Calculated properties

monoclinic YSc2Pt6Pd3 (C2/m)
functional: PET-OMat-S (machine-learned potential)
enthalpy of formation: -0.98 eV atom⁻¹

MnP-type NiSi (Pnma)
functional: LDA
average volume per atom: 11.5 Å^3/atom
experiment: volume 12.15 Å³/atom (diffraction)

rhombohedral Mg2STe (R3m)
functional: PBEsol
remark: without LO-TO splitting
ω_max(Γ): 344 1/cm

cubic NaSrCdBi (F-43m)
functional: r²SCAN
average volume per atom: 31.1 Å^3/atom

SeOF2 (Pca21), at 8 GPa
functional: PET-OMAD-S+D3(BJ) (machine-learned potential)
average volume per atom: 11.9 Å^3/atom
experiment: SeOF2 (Pca21) at ambient pressure: volume 16.44 Å³/atom (diffraction)

tetragonal Ti2W2N3 (I4/mmm)
functional: PBEsol+DMFT
highest long-lived on-site d-electron moment in the paramagnetic (PM) phase: 0.074 μB
highest instantaneous on-site magnetic moment of the d electrons: 1.465 μB
mass enhancement m*/m: 1.099

rhombohedral PdRuF6 (R-3), +0.5% (0001) biaxial strain
functional: PBEsol
strain energy per atom: 0.099 meV per atom
average in-plane stress (σxx + σyy)/2 (tensile > 0): 0.206 GPa

InAsO4 (I41/a)
functional: LDA
average volume per atom: 10.6 Å^3/atom

Ga2NP (R3m), +1.5% biaxial strain in the (0001) plane
functional: r²SCAN
strain energy per atom: 5.191 meV per atom
average in-plane stress (σxx + σyy)/2 (tensile > 0): 3.472 GPa

tetragonal SrTiPt2Ga (I-4m2), -1.5% (001) biaxial strain
functional: HISS
calculated energy gap: 0.00 eV

trigonal TlHgRhI6 (P312)
functional: r²SCAN
average volume per atom: 39.9 Å^3/atom

tetragonal TaIr5Al4 (P4/mmm)
functional: HSE06
enthalpy of formation: -1.11 eV atom⁻¹

tetragonal Cd2SiS4 (I-42m), under uniaxial strain of +1% in the [100] direction
functional: HSE06
calculated energy gap: 3.17 eV

orthorhombic MnWB4 (Immm)
functional: PBEsol
average volume per atom: 8.2 Å^3/atom

tetragonal Ti4Zn (I4/mmm)
functional: HSE06
remark: doubtful: it relaxed to a cell whose proportions differ from the given one's by over 8%
N(E) within ~0.2 eV of EF: 0.746 states/eV per atom
GH: 68.82 GPa
polycrystalline Young's modulus (Hill): 173.8 GPa
C11: 229.6 GPa
C12: 29.50 GPa
C13: 108.2 GPa

KLiMgSe2 (I-4m2)
functional: QSGW
calculated energy gap: 4.62 eV